Computed values

Q: What does MS-PBEl give for ordered Ba$_{0.5}$Sr$_{0.5}$RuO$_3$ (Imm2, no. 44) (+1.5% uniaxial strain along [001], other dimensions held)?
A: The magnetization M is 0.40 μB per atom.

Task: estimate the r²SCAN result for Y3Co7Au2 (R-3m).
Answer: magnetization M 0.79 μB per atom

Task: estimate the rev-vdW-DF2 result for Tl$_2$RhF$_6$ (Fm-3m, no. 225).
Answer: magnetization M 0.11 μB per atom

Q: What does PBEsol+SOC give for C$_4$H$_{24}$Cl$_2$N$_8$NiO$_8$Te$_4$ (P-1, no. 2)?
A: The magnetization M is 0.02 μB per atom.

Q: What does LDA give for Fe2Si (P-3m1)?
A: The magnetization M is 0.64 μB per atom.

Task: estimate the AM05 result for FeIr$_2$ (P-3m1, no. 164) (spins parallel).
Answer: magnetization M 0.77 μB per atom

Q: What does HSE give for Co₂Ru₂WNb (Imm2)?
A: The magnetization M is 0.81 μB per atom.

Task: estimate the r²SCAN result for ordered MnSi$_{0.5}$Ge$_{0.5}$ (P2$_1$, no. 4) (+1.6% biaxial strain in the (001) plane, other dimensions held).
Answer: magnetization M 1.11 μB per atom
Experiment gives unstrained MnSi0.5Ge0.5 (alloy, B20 cubic chiral, P213) a saturation moment per atom of 0.5 μB (high-field magnetization).

Q: What does LDA (VWN) give for VFeNi$_2$ (P4/mmm, no. 123) (remark: doubtful)?
A: The magnetization M is 0.21 μB per atom.

Task: estimate the r²SCAN result for Cr2Fe (Fmmm).
Answer: magnetization M 0.71 μB per atom

Task: estimate the HSE result for ErZrCo$_2$ (Amm2, no. 38).
Answer: magnetization M 1.09 μB per atom

Q: What does r2SCAN+SOC give for UAuSb$_2$ (P4/nmm, no. 129) (+2% biaxial strain in the (001) plane)?
A: The magnetization M is 0.00 μB per atom.
As measured, unstrained UAuSb2 (P4/nmm) has a saturation moment per atom of 0.2 μB (1.9 K, spontaneous magnetization).